Simulation summary

crystal, space group, case, method, remark, result, experiment
Al3InP2As2, R3m, -, HSE06, -, calculated smallest valence-to-conduction band gap at the same k-point 2.467 eV, -
MgLiFrTe2, I-4m2, "(100) slab, 11.5 Å slab", r2SCAN+D3(BJ)-ATM, -, specific surface energy 0.54 J m⁻², -
Ga2SrB2O7, Cmcm, "neutral gallium self-interstitial, supercell size: 48 atoms, reference: pure elements", r2SCAN, -, formation energy E_f 4.91 eV, -
Ti2Ta3Ge3, P63/mcm, "neutral Ti-on-Ta antisite, 32-atom cell", PBEsol, "doubtful: the cells may differ in a second way, such as a distortion that only some of them made, so their differences needn't come from the stated change", density of states within about 0.4 eV of the Fermi energy 0.707 states/eV per atom, -
FeCoNiB3, Cm, "neutral B vacancy (site 4 of 6), 36-atom cell", PBEsol, -, density of states within about 0.4 eV of the Fermi energy 0.492 states/eV per atom; degree of spin polarisation around EF -7.51 %; largest single-site spin moment (m_max) 0.694 Bohr magnetons, -
Sn3GaMg4, P4/mmm, "neutral missing tin atom (site 1 of 2), supercell size: 32 atoms, reference: pure elements", PET-OMat-S (machine-learned potential), -, formation energy E_f 0.31 eV, -
Rh2BaB2, I4/mmm, -, HSE06, -, density of states within about 0.2 eV of the Fermi energy 0.171 states/eV per atom, -
RuV12Ge3, Pmmm, -, HSE12, -, density of states within about 0.4 eV of the Fermi energy 0.564 states/eV per atom, -
Co4Ni, I4/m, "(110) surface, 3.9 Å film", r2SCAN, doubtful: it includes the strain energy of another functional's geometry, specific surface energy 2.73 J m⁻², -
rubidium copper trichloride (RbCuCl3), I4/mmm, "(100) slab, 13.6 Å slab", r2SCAN+SOC, doubtful: it includes the strain energy of another functional's geometry, specific surface energy 0.20 J m⁻², -
SrHOI, C2/m, "neutral missing strontium atom, supercell size: 32 atoms", PBEsol, "doubtful: the moment doesn't fit the electron count, so bands are partly filled on this k-mesh", M_tot per cell 1.305 Bohr magnetons; largest single-site spin moment (m_max) 0.486 Bohr magnetons, -
alpha-ZrBaP2O8, C2/m, -, HSE06, -, unit cell dimension a 8.658 angstrom; b 5.319 angstrom; c-axis lattice parameter 7.919 angstrom, "a = 8.563, b = 5.308, c = 7.896 Å (298 K, powder X-ray diffraction, on the paper's own axes)"
Ag3Sc2YS6, P31m, -, HSE06, -, cell volume per atom 21.8 Å3/atom, -
YRh4Si2, P42/mnm, "In substituting for Si, 1 in 8", HISS, -, density of states within about 0.4 eV of the Fermi energy 0.407 states/eV per atom, -
In3GaAs4, P-4m2, "Zn substituting for In (site 3 of 3), 1 in 12", LDA, doubtful, M_tot per cell 0.457 Bohr magnetons; largest single-site spin moment (m_max) 0.077 Bohr magnetons, -
Fe2La2P2N, C2/m, "(110) slab, 3.5 Å slab", HSE06, -, calculated band-gap energy 0.00 eV, -